Simulation summary

DFT (r2SCAN) run on iron phosphide (Fe8P) (R-3, rhombohedral) finished: magnetic moment per atom = 2.30 Bohr magnetons per atom
DFT (r2SCAN) run on TlIO4 (I4_1/a, tetragonal) finished: magnetic moment per atom = 0.00 Bohr magnetons per atom
DFT (PBE) run on manganese iron phosphide (MnFeP4) (P2/m, monoclinic) finished: magnetic moment per atom = 0.17 Bohr magnetons per atom
DFT (r2SCAN) run on Hf-Zr-Ti-Al compound HfZrTi2Al2 (P-6m2, hexagonal) finished: magnetic moment per atom = 0.00 Bohr magnetons per atom
hybrid DFT (HSE06) run on Sr-Ca-Zn-Sn compound Sr2CaZnSn2 (Pmc2_1, orthorhombic) finished: magnetic moment per atom = 0.00 Bohr magnetons per atom
DFT (r2SCAN) run on praseodymium tantalum nitride (Pr3Ta2N6) (I4/mmm, tetragonal) (remark: 4f moments left out) finished: magnetic moment per atom = 0.00 Bohr magnetons per atom
DFT (r2SCAN) run on EuY3S4 (Pmmm) finished: magnetic moment per atom = 0.00 Bohr magnetons per atom
r2SCAN+rVV10 run on rubidium sodium platinum sulfide (RbNaPtS2) (Cmc2_1, orthorhombic) finished: magnetic moment per atom = 0.00 Bohr magnetons per atom
DFT (r2SCAN) run on BaAlBO3F2 (P6_3/m, hexagonal) finished: magnetic moment per atom = 0.00 Bohr magnetons per atom
DFT (r2SCAN) run on NaPd2H5 (Cmmm) finished: magnetic moment per atom = 0.00 Bohr magnetons per atom
DFT (r2SCAN) run on Fe-Ga-Al compound FeGaAl (I4mm, tetragonal) finished: magnetic moment per atom = 0.00 Bohr magnetons per atom
DFT (r2SCAN) run on Nb4AlC3 (P63/mmc) finished: magnetic moment per atom = 0.00 Bohr magnetons per atom
DFT (r2SCAN) run on strontium iridium germanide (SrIrGe3) (I4mm, tetragonal) finished: magnetic moment per atom = 0.00 Bohr magnetons per atom
DFT (r2SCAN) run on TiCaSi2O6 (C2/c, monoclinic) finished: magnetic moment per atom = 0.00 Bohr magnetons per atom
DFT (r2SCAN) run on lutetium hafnium oxide (Lu2Hf3O9) (Cm, monoclinic) finished: magnetic moment per atom = 0.00 Bohr magnetons per atom
DFT (r2SCAN) run on BaAg2SiS4 (I-42m) finished: magnetic moment per atom = 0.00 Bohr magnetons per atom
r2SCAN+rVV10 run on cesium neodymium oxide (CsNdO2) (P6_3/mmc, hexagonal) (remark: 4f moments left out) finished: magnetic moment per atom = 0.00 Bohr magnetons per atom
r2SCAN+rVV10 run on Gd2GeI2 (P-3m1, trigonal) finished: magnetic moment per atom = 0.00 Bohr magnetons per atom
r2SCAN+rVV10 run on calcium tin sulfide (CaSnS2) (Cmcm, orthorhombic) finished: magnetic moment per atom = 0.00 Bohr magnetons per atom
DFT (r2SCAN) run on potassium copper iron sulfide (KCuFeS2) (I-4m2, tetragonal) finished: magnetic moment per atom = 0.00 Bohr magnetons per atom
DFT (PBE) run on magnesium nickel hydride (MgNi11H6) (P-3m1, trigonal) finished: magnetic moment per atom = 0.06 Bohr magnetons per atom
r2SCAN+U run on beryllium tungsten molybdenum oxide (Be2WMoO8) (P3_221, trigonal) finished: magnetic moment per atom = 0.00 Bohr magnetons per atom
r2SCAN+rVV10 run on Y3S2F2 (R-3m, rhombohedral) finished: magnetic moment per atom = 0.00 Bohr magnetons per atom
DFT (r2SCAN) run on magnesium titanium carbide (MgTi2C) (P6_3/mmc, hexagonal) finished: magnetic moment per atom = 0.00 Bohr magnetons per atom
hybrid DFT (HSE06) run on strontium indium tantalum oxide (Sr2InTaO6) (Fm-3m, cubic) finished: magnetic moment per atom = 0.00 Bohr magnetons per atom
DFT (r2SCAN) run on FeB-type NiY (Pnma, orthorhombic) finished: magnetic moment per atom = 0.00 Bohr magnetons per atom
DFT (r2SCAN) run on NaCuNiF6 (R3) finished: magnetic moment per atom = 0.00 Bohr magnetons per atom
r2SCAN+rVV10 run on CuZrF6 (P-1) finished: magnetic moment per atom = 0.00 Bohr magnetons per atom
DFT (r2SCAN) run on potassium thallium oxide (K3TlO2) (P-4m2, tetragonal) finished: magnetic moment per atom = 0.00 Bohr magnetons per atom
DFT (r2SCAN) run on lanthanum manganese iodide (La2Mn2I) (P6_3/mmc, hexagonal) finished: magnetic moment per atom = 0.00 Bohr magnetons per atom
r2SCAN+rVV10 run on CuTeCl (P4_122, tetragonal) finished: magnetic moment per atom = 0.00 Bohr magnetons per atom
DFT (PBE) run on V2O5P (Fddd, orthorhombic) finished: magnetic moment per atom = 0.00 Bohr magnetons per atom; vs experiment: VP0.5O2.5 (alloy, C2/c): saturation moment per atom 0.0675 μB (2 K, magnetisation)